DFT results

When B4N3As (space group Amm2) is calculated with DFT (PBEsol), the density of states N(E) averaged over approximately E_F ± 0.2 eV is 0.034 states/eV per atom.

When Au6In2Sn (space group C2/m) is calculated with r2SCAN meta-GGA, the density of states N(E) averaged over approximately E_F ± 0.2 eV is 0.286 states/eV per atom.

When CoPtSi (space group P63/mmc) is calculated with DFT (PBEsol), the density of states N(E) averaged over approximately E_F ± 0.2 eV is 0.584 states/eV per atom.

We ran r2SCAN meta-GGA on Mg4AuCu2Al (space group C2/m) ([100]–[010] shear strain: +1.5%) and found that its density of states N(E) averaged over approximately E_F ± 0.2 eV is 0.265 states/eV per atom.

We ran r2SCAN meta-GGA on Ni2CuIn (space group Fm-3m) and found that its density of states N(E) averaged over approximately E_F ± 0.2 eV is 0.593 states/eV per atom and its average electron speed at the Fermi level is 5.060 10⁵ m/s.

We ran DFT (PBEsol) on Ca3BiO6 (space group R-3) and found that its density of states N(E) averaged over approximately E_F ± 0.2 eV is 1.204 states/eV per atom.

We ran HSE06 hybrid DFT on Zr6GaSi (space group P-6m2) and found that its density of states N(E) averaged over approximately E_F ± 0.2 eV is 0.414 states/eV per atom.

When Ti3CoPt2Si3 (space group P3m1) ((0001) biaxial strain, ε = -2%) is calculated with revTPSS, the density of states N(E) averaged over approximately E_F ± 0.2 eV is 0.507 states/eV per atom.

We ran LAK on LaPtGa5 (space group P4/mmm) (remark: doubtful) and found that its density of states N(E) averaged over approximately E_F ± 0.2 eV is 0.375 states/eV per atom.

We ran DFT (PBEsol) on Mg2CoSn (space group P63/mmc) ((0001) biaxial strain, ε = -0.5%) and found that its density of states N(E) averaged over approximately E_F ± 0.2 eV is 0.548 states/eV per atom, its strain energy is 0.488 meV atom⁻¹ and its average in-plane stress (σ_xx + σ_yy)/2 (tensile > 0) is -1.139 GPa.

When In3Al2P5 (space group C2/m) (biaxially strained by +2.4% in the (001) plane, cell otherwise fixed) is calculated with GAM, the density of states N(E) averaged over approximately E_F ± 0.2 eV is 0.477 states/eV per atom.

When Ni3Fe (space group Pmmm) is calculated with r2SCAN meta-GGA, the density of states N(E) averaged over approximately E_F ± 0.2 eV is 0.764 states/eV per atom, the average electron speed at the Fermi level is 3.619 10⁵ m/s, the spin polarization near the Fermi level is -64.30 %, the Hill-averaged shear modulus G_H is 94.92 GPa, the Hill-averaged Young's modulus is 247.1 GPa and the largest single-site spin moment (m_max) is 3.069 μB. As measured, Ni3Fe (Pm-3m) has an ordered moment of 2.97 μB (for Fe, neutron diffraction).

We ran DFT-LDA on MgRu2P (space group Cmcm) and found that its density of states N(E) averaged over approximately E_F ± 0.2 eV is 0.590 states/eV per atom.

We ran DFT-LDA on Sc4PdPt2Ga (space group R-3m) and found that its density of states N(E) averaged over approximately E_F ± 0.2 eV is 0.627 states/eV per atom.

We ran DFT (PBEsol) on ScRhSnAl4 (space group P4/mmm) ((100) biaxial strain, ε = -0.5%) and found that its density of states N(E) averaged over approximately E_F ± 0.2 eV is 0.338 states/eV per atom, its strain energy is 0.625 meV atom⁻¹ and its average in-plane stress (σ_xx + σ_yy)/2 (tensile > 0) is -1.147 GPa.

We ran MS-B86bl on MnNi (space group Cmmm) and found that its density of states N(E) averaged over approximately E_F ± 0.2 eV is 0.972 states/eV per atom, its spin polarization near the Fermi level is 19.38 % and its largest single-site spin moment (m_max) is 3.205 μB.

We ran DFT-LDA on Ti2WMoC4 (space group C2/m) and found that its density of states N(E) averaged over approximately E_F ± 0.2 eV is 0.335 states/eV per atom.

When Pt2CoNiGe2 (space group P-4m2) is calculated with DFT-LDA, the density of states N(E) averaged over approximately E_F ± 0.2 eV is 0.450 states/eV per atom.

When NbSn2Se2S4 (space group C2/m) (+0.75% biaxial strain in the (001) plane) is calculated with TM, the density of states N(E) averaged over approximately E_F ± 0.2 eV is 0.266 states/eV per atom.

When Ba2Ag3Se2S2 (space group I4/mmm) is calculated with HSE06 hybrid DFT, the density of states N(E) averaged over approximately E_F ± 0.2 eV is 0.108 states/eV per atom.

When Zr3Rh2Ga4 (space group P-6) (at p = 4 GPa) is calculated with vdW-DF3-opt1, the density of states N(E) averaged over approximately E_F ± 0.2 eV is 0.343 states/eV per atom.

When PdCo3B2 (space group Fmm2) is calculated with r2SCAN meta-GGA, the density of states N(E) averaged over approximately E_F ± 0.2 eV is 0.632 states/eV per atom, the spin polarization near the Fermi level is -62.20 % and the largest single-site spin moment (m_max) is 1.497 μB.

We ran optB88-vdW on AgF2 (argentic fluoride) (space group Cmce) and found that its density of states N(E) averaged over approximately E_F ± 0.2 eV is 0.584 states/eV per atom.

When W4Ru2CoCu (space group Amm2) (uniaxial strain ∥ [001]: +2%) is calculated with r2SCAN meta-GGA, the density of states N(E) averaged over approximately E_F ± 0.2 eV is 0.655 states/eV per atom and the uniaxial stress σ (positive in tension) is 5.815 GPa.